[r2SCAN+D4] perovskite europium manganite: atomic volume = 11.2 Å³ per atom; vs experimental value: volume 11.67 Å³/atom (diffraction)
[G₀W₀@r2SCAN] rutile MgF2 (space group P42/mnm), on the r2SCAN structure: calculated smallest valence-to-conduction band separation at the same k-point = 12.49 eV; vs experimental value: optical gap 11.8 eV (single crystal)
[PBE+D3] IrSb3 (space group Im-3): calculated smallest valence-to-conduction band separation at the same k-point = 0.16 eV
[r2SCAN0] Gd3Ga5O12 garnet, geometry optimized with r2SCAN: calculated smallest valence-to-conduction band separation at the same k-point = 6.31 eV; vs experimental value: band gap 5.7 eV (garnet, 298 K)
[HSEsol] Ag5IO6 (silver orthoperiodate) (space group R-3c, no. 167): calculated electronic band gap = 1.11 eV; vs experimental value: band gap 1.4 eV (optical)
[rev-vdW-DF2] szomolnokite (FeSO4·H2O) (space group C2/c, no. 15): atomic volume = 10.1 Å³ per atom; vs experimental value: volume 10.10 Å³/atom (113 K, diffraction)
[r2SCANh] NaSmP2S6 (space group P21/c), on the r2SCAN structure (remark: 4f levels left out): calculated electronic band gap = 3.77 eV
[r2SCAN+D4] monteponite (cadmium oxide): formation energy = -1.30 eV/atom; vs experimental value: formation enthalpy -254.6 kJ/mol (298 K)
[HSE06+D3] rock-salt SrSe (space group Fm-3m): C33 = 121 GPa, C44 = 22.5 GPa, C66 = 22.5 GPa
[BEEF-vdW] CdI2-type titanium dichloride: spin magnetic moment of Ti = 1.42 Bohr magnetons
[r2SCAN+rVV10] Cs2CrO4 (cesium chromate) (space group Pnma, no. 62): formation energy = -2.21 eV/atom; vs experimental value: formation enthalpy -1429 kJ/mol (orthorhombic)
[DFT (PBE)] AlBr3 (space group P21/c) (remark: it relaxed far from the starting structure): lattice parameter a = 7.799 Å, unit cell dimension b = 10.102 Å, c-axis length = 9.664 Å, lattice parameter β = 96.46 degrees
[DFT (PBEsol)] magnesite (magnesium carbonate): atomic volume = 9.3 Å³ per atom; vs experimental value: volume 9.31 Å³/atom (diffraction)
[HSE06 with spin-orbit coupling] tetragonal CsAuBr3 perovskite (space group I4/mmm, no. 139), geometry optimized at the r²SCAN+rVV10 level: calculated electronic band gap = 0.73 eV; vs experimental value: optical gap 1.6 eV (distorted perovskite, optical reflectivity)
[DFT-LDA] rock-salt ytterbium phosphide: bulk modulus = 78 GPa; vs experimental value: bulk modulus 104 GPa (295 K, synchrotron powder X-ray diffraction under pressure)
[optB88-vdW] Li2Pd3B (space group P4_332, no. 212): lattice parameter a = 6.814 Å; vs experimental value: a = 6.753 Å
[revTPSS] V (space group Im-3m): lattice parameter a = 2.970 Å; vs experimental value: a = 3.032 Å (polycrystal, from Archimedes density)
[HSE06 hybrid DFT] wurtzite AlN (space group P63mc): C33 = 380 GPa, C44 = 123 GPa, C66 = 133 GPa; vs experimental value: C33 395 GPa (wurtzite), C44 118 GPa (hexagonal, single crystal, 298 K), C66 135 GPa (wurtzite, 300 K, obtained as (C11-C12)/2)
[vdW-DF-cx] Cs2AgF4 (space group Cmce) (remark: in its own antiferromagnetic order): magnetic moment = 0.00 Bohr magnetons per atom; vs experimental value: saturation moment per atom 0.1286 μB (saturation magnetization)
[PBE0] LiH (lithium hydride) (space group Fm-3m, no. 225), geometry optimized with r2SCAN: calculated smallest valence-to-conduction band separation at the same k-point = 4.64 eV
[RPBE] Pr3Ga3Ge2O10S3 (space group P-62c, no. 190): lattice parameter a = 10.342 Å, c-axis length = 7.536 Å
[rVV10] iodargyrite (silver iodide): formation energy = -0.19 eV/atom; vs experimental value: formation enthalpy -61.8 kJ/mol (iodargyrite, 298 K)
[DFT-LDA] pyrite-type nickel disulfide: lattice parameter a = 5.469 Å; vs experimental value: a = 5.69 Å (pyrite, single crystal)
[DFT-LDA] rock-salt europium selenide: Γ-point TO mode frequency = 160 cm⁻¹; vs experimental value: zone-centre TO phonon 127 cm⁻¹ (face centered cubic)
[revTPSS] GaNb4S8 (space group F-43m): formation energy = -1.05 eV/atom
[revPBE+D3] Heusler Ru2HfSn (space group Fm-3m): lattice parameter a = 6.363 Å
[DFT-LDA] δ-yttrium sulfide: lattice parameter a = 10.011 Å, unit cell dimension b = 3.945 Å, c-axis length = 17.240 Å, lattice parameter β = 98.70 degrees
[rVV10] UB4 (space group P4/mbm): spin magnetic moment of U = 1.12 Bohr magnetons
[HISS] rock-salt zirconium carbide, geometry optimized with r2SCAN: calculated electronic band gap = 0.00 eV
[revPBE] Ni3S4 (space group Fd-3m): formation energy = -0.30 eV/atom; vs experimental value: formation enthalpy -301.2 kJ/mol (298 K)
[r2SCAN+rVV10] rock-salt manganese(II) oxide (space group Fm-3m, no. 225) (remark: with HSE06's ε∞): highest phonon frequency as q → 0 including the nonanalytic term = 555 cm⁻¹, ωLO(q → 0) = 555 cm⁻¹; vs experimental value: zone-centre LO phonon 570 cm⁻¹ (reflectance)
[MS2] γ′-Fe4N (space group Pm-3m): atomic volume = 10.8 Å³ per atom; vs experimental value: Fe4N (P-43m): volume 10.89 Å³/atom (diffraction)